Computed values

orthorhombic NaSr3Sb2H (No. 71), (100)-oriented surface, film thickness 7.1 Å / r²SCAN / surface energy γ 0.96 J m-2
rhombohedral Bi2AsSe (No. 166), neutral As antisite on the Bi site (As_Bi), cell size N_atoms = 28 / HSE06 / near-Fermi-level density of states (DOS, window half-width ≈ 0.4 eV) 0.420 states/eV per atom
trigonal In5BN3P3 (No. 156) / PBEsol / near-Fermi-level density of states (DOS, window half-width ≈ 0.4 eV) 0.099 states/eV per atom / isotropic shear modulus μ (Hill approximation) 36.43 GPa / Young's modulus E in the Hill approximation 97.14 GPa / stiffness matrix element C11 136.9 GPa / stiffness matrix element C12 68.43 GPa / stiffness matrix element C13 65.31 GPa
β-CuSe, Br replacing Se (Br_Se) (4-fold site), on 1 of 18 sublattice sites / HSE06 / energy of substitution 0.35 eV
MgYPt6 (P4/mmm), neutral Pt-on-Mg antisite, 32-atom cell / PBEsol / near-Fermi-level density of states (DOS, window half-width ≈ 0.4 eV) 0.803 states/eV per atom
Sn5BiSb4 (Fmmm), As substituting for Sn (next to 1 Bi and 5 Sb), 1 in 15 / PET-MAD-S 1.6 (machine-learned potential) (remark: doubtful: it relaxed to a cell whose proportions differ from the given one's by over 8%) / energy of substitution -0.48 eV
PtNi3Si4 (P21/m), Zn substituting for Si (next to 6 Ni and 2 Si), 1 in 16 / vdW-DF-cx / near-Fermi-level density of states (DOS, window half-width ≈ 0.4 eV) 0.271 states/eV per atom
rhombohedral TaW4S9Te (No. 160), neutral F interstitial defect (F_i), 45-atom cell, μ_i = μ_i(pure element) / vdW-DF3-opt2 (remark: doubtful: it includes the strain energy of another functional's geometry) / defect formation enthalpy ΔH_f -1.00 eV
rhombohedral CuPt3Co4O8 (copper platinum cobalt oxide) (No. 166) / OFR2 (remark: doubtful) / near-Fermi-level density of states (DOS, window half-width ≈ 0.4 eV) 0.283 states/eV per atom
tetragonal ordered PbS0.2Se0.8 (No. 87), (100)-oriented surface, film thickness 9.6 Å / PBEsol / conduction band minimum below the vacuum level 3.73 eV
B-type Y2O3, Pb replacing Y (Pb_Y) (site 2 of 3), on 1 of 12 sublattice sites / mBEEF / calculated widest gap in the density of states around E_F 2.963 eV / calculated energy gap between occupied and unoccupied states 0.096 eV; vs experiment: undoped Y2O3 (bixbyite, Ia-3): band gap = 5.5 eV
orthorhombic Y-Co-Cu compound Y6CoCu5 (No. 71), (001)-oriented surface, film thickness 7.2 Å / r²SCAN (remark: doubtful) / near-Fermi-level density of states (DOS, window half-width ≈ 0.2 eV) 0.818 states/eV per atom
CdZn5S4Te2 (P3m1), Se substituting for Te (site 1 of 2), 1 in 8 / r²SCAN+rVV10 / energy of substitution -0.82 eV
tetragonal Ba-Mg-Ga compound BaMgGa3 (No. 119), neutral Ba antisite on the Mg site (Ba_Mg), cell size N_atoms = 25 / r²SCAN / mean radial displacement of the defect's first coordination shell (positive outward) 0.298 Å / maximum atomic displacement in the host lattice 0.307 Å
trigonal PbZnSeTe (No. 156) / PET-OMat-S+D3(BJ) (machine-learned potential) (remark: without LO-TO splitting) / ω_max(Γ) 227 cm-1
trigonal Sr-Pt-Au compound Sr6Pt2Au (No. 162), (10-11)-oriented surface, film thickness 9.5 Å / r²SCAN / near-Fermi-level density of states (DOS, window half-width ≈ 0.2 eV) 0.544 states/eV per atom
Na2SrO2 (P-3m1) / PBEsol / calculated bandgap energy 2.72 eV
monoclinic Al2S3 (aluminum sulfide) (No. 12), neutral Al antisite on the S site (Al_S) (site 3 of 3), cell size N_atoms = 60 / LDA / calculated energy gap between occupied and unoccupied states 0.000 eV
triclinic Be2H3BO5 (No. 1), 2D form, 1 monolayer / HSE06+D3(BJ) / calculated minimum direct energy gap 4.760 eV
tetragonal Ru-Ir-Ag compound Ru6IrAg (No. 123), Pt replacing Ag (Pt_Ag), on 1 of 4 sublattice sites / BLYP / near-Fermi-level density of states (DOS, window half-width ≈ 0.4 eV) 1.167 states/eV per atom
ZrSnS4 (Cm) / r²SCAN+D3(BJ) / mean atomic volume 23.1 Å³ per atom
rhombohedral Y8BiTe4Se3 (No. 166), Br replacing Se (Br_Se), on 1 of 6 sublattice sites / MACE-MPA-0 (machine-learned potential) / energy of substitution 1.61 eV
chalcopyrite MgSiP2, Mo replacing Si (Mo_Si), on 1 of 16 sublattice sites / r²SCAN / net magnetic moment of the simulation cell (spin only) 2 μ_B / highest spin magnetic moment among all atomic sites 1.226 μ_B
trigonal CsCaSbCl6 (No. 149), (11-20)-oriented surface, film thickness 14.0 Å / optPBE-vdW / calculated minimum direct energy gap 3.316 eV
tetragonal MgBeZn2O4 (magnesium beryllium zinc oxide) (No. 121), neutral Zn vacancy defect (v_Zn), cell size N_atoms = 40 / r²SCAN / calculated widest gap in the density of states around E_F 2.584 eV / calculated energy gap between occupied and unoccupied states 0.000 eV
orthorhombic Ce-Pd-In compound CePdIn4 (No. 63), (110)-oriented surface, film thickness 4.4 Å / r²SCAN (remark: doubtful: differences from other cells or methods may come from unequal k-meshes, smearings or other settings) / spin polarisation in the vicinity of the Fermi level 17.39 %
NbReS2Te2 (Imm2), (110) surface, 10.2 Å film / PBEsol / surface energy γ 0.57 J m-2
orthorhombic CsCaBr3 (cesium calcium bromide) (No. 63), (100)-oriented surface, film thickness 4.3 Å / r²SCAN / IP 7.20 eV
FeSi (Pm-3m), Zn substituting for Si, 1 in 16 / OFR2 (remark: doubtful: the average over energy may be far from the value at the Fermi level itself, and can even change the other way) / near-Fermi-level density of states (DOS, window half-width ≈ 0.4 eV) 0.214 states/eV per atom
rhombohedral Ba-Mg-Au compound BaMg2Au (No. 160), Pd replacing Au (Pd_Au), on 1 of 8 sublattice sites / r²SCAN / near-Fermi-level density of states (DOS, window half-width ≈ 0.4 eV) 0.660 states/eV per atom
orthorhombic ordered PtGe0.5Sn0.5 (No. 59) / r²SCAN / lattice parameter along the a axis 3.984 Å / lattice parameter b 5.430 Å / lattice constant c 6.899 Å / mass per unit volume 12.94 g/cm³ / mean nearest-neighbor separation 2.606 Å / shortest nearest-neighbor distance 2.559 Å
orthorhombic Sc-Zr-Rh compound Sc5ZrRh6 (No. 65), (010)-oriented surface, film thickness 20.2 Å / HSE06 (remark: doubtful: it includes the strain energy of another functional's geometry) / surface energy γ 1.69 J m-2